Simulation summary

Formula, Symmetry, Case, Theory, Computed bandgap energy [eV], expt.
AsIn4NP2, #156, -, PBEsol+SOC, 0.00, -
cesium copper selenide CsCuSe, #194, -, WC, 0.31, -
C12H36Cl12O6S6Tc3, P-1, at 3 GPa, r²SCAN0, 4.19, -
Al4CO4, Cmc21, +1% uniaxial strain along [001], HSE06@PBE, 5.09, -
S4Se4TiZr3, #156, -, HSE06+D3(BJ), 0.94, -
TaGa2O4, Imma, -, DFT-PBEsol, 0.00, -
intermetallic RuIr, #164, "(0001) biaxial strain, ε = -3%", DFT-PBEsol, 0.00, -
Ba2Ga2O5, Imma, -, DFT-PBEsol, 1.29, -
scandium indium aluminum nitride ScIn3AlN5, #44, -, DFT-HSE06, 1.54, -
C16H8F6O6S2, #2, pressurized to 0.5 GPa, N12, 1.95, -
WMoSSe3, P21/m, -, HSE06@PBE, 1.32, -
BaSrCa2Bi2O, I4mm, on the lattice of BaSrCa2Sb2O, DSH, 1.07, -
Be2Hg2Se3Te, Cm, -, DFT-PBEsol, 0.00, -
TiSi2-type Al2Ru, -, "+2% (001) biaxial strain, out-of-plane dimension fixed", DFT-HSE06, 0.64, "unstrained Al2Ru (Fddd): band gap = 0.3 eV (polycrystal, 95% dense, Arrhenius fit of resistivity above 500 K)"
Ge3Sn, #225, -, DFT-PBEsol, 0.00, -
strontium zirconate, #167, -, DFT-HSE06, 5.28, -
GaHSiSr, #156, "+2.4% (10-10) biaxial strain, out-of-plane dimension fixed", WC, 0.34, -
intermetallic HfFe5, #216, "+2% (001) biaxial strain, out-of-plane dimension fixed", WC, 0.00, -
magnesium mercury telluride MgHg5Te6, #156, -, M06-SX, 0.41, -
intermetallic Ru3Pt2Ag, #8, "+1% (001) biaxial strain, out-of-plane dimension fixed", DFT-PBEsol, 0.00, -
potassium tin iodide K2SnI6, #14, -, DFT-r2SCAN, 1.17, -
intermetallic Co4PtNiAl2, #65, -, PBEsol+DMFT, 0.00, -
NaLiSc2S4, P3m1, at 8 GPa, TASK, 2.11, -
CF2OS, #14, "(010) biaxial strain, ε = -2.25%", HSE06+D3, 4.95, -